Task: estimate the r2SCAN+rVV10 result for the lithium mercury indium sulfide LiHg2InS4 (space group No. 31).
Answer: ρ_calc 5.64 g/cm^3, energy relative to the most stable decomposition products 24 meV/atom and E_coh 2.92 eV per atom

Q: What does r2SCAN+rVV10 give for ordered Mg0.25Zn0.75Se (space group No. 121)?
A: The E_f is -1.0 eV per atom.

Q: What does DFT (r2SCAN) give for a neutral N vacancy defect in nickel thorium nitride NiThN2 (space group No. 140)?
A: The net magnetic moment of the vacancy supercell relative to the pristine supercell is 0.00 μ_B.

Q: What does DFT (r2SCAN) give for LuO(OH) (space group Pnma)?
A: The bulk modulus K is 96 GPa.

Q: What does r2SCAN+rVV10 give for the silver zinc gallium telluride AgZn2GaTe4 (space group No. 121)?
A: The E_f is -0.4 eV per atom.

Task: estimate the DFT (r2SCAN) result for FePSe (space group No. 14).
Answer: net magnetization 0.0 Bohr magnetons per atom

Task: estimate the DFT (r2SCAN) result for the Pt-Zn compound Pt8Zn (space group No. 148).
Answer: bulk modulus K 256 GPa

Task: estimate the hybrid DFT (HSE06) result for chalcopyrite CdGeAs2 (space group I-42d).
Answer: calculated band gap Eg 0.4 eV
Experiment gives CdGeAs2 (I-42d) a band gap of 0.53 eV.

Q: What does hybrid DFT (HSE06) give for LaAsO3 (space group No. 14)?
A: The E_f is -2.5 eV per atom.

Q: What does r2SCAN, for its lowest face give for the lanthanum yttrium hafnium nitride La3Y2Hf5N10 (space group No. 12)?
A: The surface energy γ is 1.10 J/m^2 and the workfunction ϕ is 1.63 eV.

Task: estimate the hybrid DFT (HSE06) result for KLaTiO4 (space group P4/nmm).
Answer: calculated band gap Eg 4.1 eV
As measured, KLaTiO4 (P4/nmm) has a band gap of 4.09 eV (powder).

Task: estimate the r2SCAN+rVV10 result for sodium arsenide (Na3As) (space group No. 63).
Answer: atomic volume 25 A^3/atom
Measurements on Na3As (P63/mmc) find a volume of 25.17 Å³/atom (diffraction).

Task: estimate the r2SCAN+rVV10, against HSE06's band edges result for a H interstitial in Th2O2TeS (space group No. 129).
Answer: EC − ED 0.08 eV, defect acceptor level above the valence band edge 0.83 eV, deepest defect transition level, from the nearer of the VBM and CBM 0.08 eV and defect formation energy of interstitial hydrogen in the +1 charge state for EF at the top of the valence band 0.97 eV

Task: estimate the r2SCAN+rVV10 result for ordered RhIn0.8Al0.2 (space group No. 12).
Answer: E_f -0.6 eV per atom

Task: estimate the hybrid DFT (HSE06) result for Y2Te2S (space group No. 166).
Answer: calculated minimum direct band gap 1.92 eV and calculated band gap including spin-orbit coupling 1.03 eV

Q: What does DFT (r2SCAN) give for the (110) face of Ti-Tc-Al compound Ti2TcAl (space group No. 123)?
A: The WF is 4.6 eV.